First-principles data

compound & space group & system & functional & remark & result & observed \\
\hline
BaCoO2 & P3121 & - & HSE06 (on a learned potential's structures, which DFT didn't relax again where its forces were small, with any size correction from that potential's own relaxations, and in HSE06's lattice) & - & migration barrier for interstitial Cu along the easiest path, by HSE06 0.43 eV & - \\
β-CdP2 & P43212 & interstitial Cu & r2SCAN, against HSE06's band edges & - & defect's donor level, below the conduction-band bottom 0.75 eV; defect's acceptor level, above the valence-band top 1.39 eV; defect's deepest level, from the nearer band edge 0.75 eV & - \\
CuIn$_8$As$_7$S$_{32}$ & I$\bar{4}$ & - & r2SCAN+rVV10 & - & volume 24.8 Å³/atom & - \\
CsAs$_3$O$_8$ & C2/c & - & r2SCAN meta-GGA & - & magnetic moment 0.00 μB/atom & - \\
Bi$_7$MoSb$_{24}$S$_{48}$ & Cm & - & r2SCAN+rVV10 & the magnetic order is undecided & magnetic moment 0.04 μB/atom & - \\
alpha-zinc pyrovanadate & - & - & r2SCANh & - & volume 13.1 Å³/atom & Zn2V2O7 (C2/m): volume 12.71 Å³/atom (diffraction) \\
Sc2Mo & Cmcm & (001) surface & r2SCAN meta-GGA & - & surface energy 0.83 J/m2 & - \\
Zr$_4$As$_3$ (zirconium arsenide) & I$\bar{4}$3d & - & r2SCAN+rVV10 & - & formation energy -1.21 eV/atom & - \\
Sc$_5$Sb$_4$S & I4/mmm & - & r2SCAN+rVV10 & - & magnetic moment 0.00 μB/atom & - \\
CdAlSbS & R3m & point defect $\mathrm{Si_{Al}}$ & a hydrogen-like model (on r2SCAN+rVV10's band mass) & a hydrogen-like estimate & defect's donor level, below the conduction-band bottom 0.02 eV; defect's deepest level, from the nearer band edge 0.02 eV & - \\
intermetallic Fe$_3$Co$_5$(010) slab & Cmmm & - & r2SCAN meta-GGA & - & surface energy 2.54 J/m2 & - \\
Sr$_2$Fe$_2$OSe$_2$F$_2$ & I4/mmm & point defect $\mathrm{He_{i}}$ & r2SCAN meta-GGA & - & binding energy of one added He atom -1.15 eV; volume that one added He atom takes up 8.8 Å³; change of the cell's net moment with one He atom added 0.00 μB & - \\
SrCaGa$_4$O$_8$ (strontium calcium gallium oxide) & P2$_1$/c & - & the study of doping limits (r2SCAN, against HSE06's band edges) & - & n-type doping limit below the conduction-band bottom -0.10 eV & - \\
Li$_2$Sn$_2$S$_3$ (lithium tin sulfide) & C2/m & - & r2SCAN+rVV10 & - & formation energy -0.91 eV/atom & - \\
Ag$_{16}$Cd$_8$RhSi$_7$O$_{32}$ & P1 & - & r2SCANh & the magnetic order is undecided & largest atomic moment 0.44 μB; magnetisation 0.01 T & - \\
Ti$_3$Ge$_2$ (titanium germanide) & P4/mbm & (211) surface plane & DFT (PBEsol) & - & surface energy 1.91 J/m2 & - \\
Sc$_3$CuAl$_3$Si$_2$ (scandium copper aluminum silicide) & P$\bar{6}$2m & - & r2SCAN meta-GGA & - & density 3.70 g/cm³; energy above competing phases -25 meV/atom; cohesive energy 4.67 eV/atom; states at Fermi level 0.44 per eV per atom & - \\
Y$_6$Bi$_5$Te (yttrium bismuth telluride) & C2/m & (131) surface plane & r2SCAN+rVV10 & - & surface energy 0.66 J/m2 & - \\
Mn$_5$Co$_6$Si (manganese cobalt silicide) & Immm & - & r2SCAN meta-GGA & - & density 8.07 g/cm³; energy above competing phases 49 meV/atom; cohesive energy 4.32 eV/atom; states at Fermi level 0.49 per eV per atom & - \\
CdBeSe$_2$ (cadmium beryllium selenide) & Pna2$_1$ & - & HSE06 hybrid DFT & - & calculated least direct gap 2.87 eV & - \\
cerium(III) oxide & P$\bar{3}$m1 & - & r2SCAN meta-GGA & the magnetic order is undecided & magnetic moment 0.00 μB/atom & - \\
sigma-Nb$_2$Ir(221) slab & - & - & r2SCAN+rVV10 & - & surface energy 3.12 J/m2 & - \\
intermetallic Ta$_5$Mo$_4$Fe & R$\bar{3}$m & - & r2SCAN meta-GGA & - & bulk modulus 227 GPa & - \\
Zr$_2$Ge (zirconium germanide) & I4/mcm & (103) surface plane & DFT-LDA & - & surface energy 2.32 J/m2 & - \\
intermetallic Fe$_3$Sn & Pm$\bar{3}$m & - & r2SCAN meta-GGA & - & volume 14.0 Å³/atom & Fe3Sn (P63/mmc): volume 13.98 Å³/atom (diffraction) \\
maricite-type AgMnVO$_4$ & - & - & r2SCAN+rVV10 & - & bulk modulus 109 GPa & - \\
Bi$_3$In$_5$Se$_{12}$ (bismuth indium selenide) & Ia$\bar{3}$d & - & r2SCAN+rVV10 & - & density 6.39 g/cm³; energy above competing phases 87 meV/atom; cohesive energy 3.16 eV/atom & - \\
LaLu$_7$Bi$_8$O$_{32}$ (lanthanum lutetium bismuth oxide) & I4 & - & B3LYP & - & density 9.26 g/cm³; energy above competing phases 64 meV/atom & - \\
AlTi$_3$N$_4$ (aluminum titanium nitride) & Pm$\bar{3}$m & - & r2SCAN meta-GGA & - & volume 9.3 Å³/atom & - \\
Co2AlSi2 & P-3m1 & - & r2SCAN meta-GGA & - & spin polarisation of the current, negative for the minority spin 0.00 %; lowest plasma frequency of any direction 3.73 eV; highest plasma frequency of any direction 4.84 eV; resistivity times mean free path 14.2 10⁻¹⁶ Ω m²; resistivity times mean free path, along the best axis 12.0 10⁻¹⁶ Ω m²; resistivity times mean free path, along the worst axis 22.0 10⁻¹⁶ Ω m² & - \\
intermetallic NbRhSn & F$\bar{4}$3m & - & r2SCAN+rVV10 & - & density 8.97 g/cm³; energy above competing phases -149 meV/atom; cohesive energy 5.89 eV/atom & density 9.06 g/cm³ (AgAsMg type, powder, X-ray density) \\
Y$_2$ZrO$_5$ (yttrium zirconium oxide) & P2$_1$/c & - & DD-RSH-CAM with spin-orbit coupling & - & calculated excess of the least direct gap over the band gap by DD-RSH-CAM 0.00 eV & - \\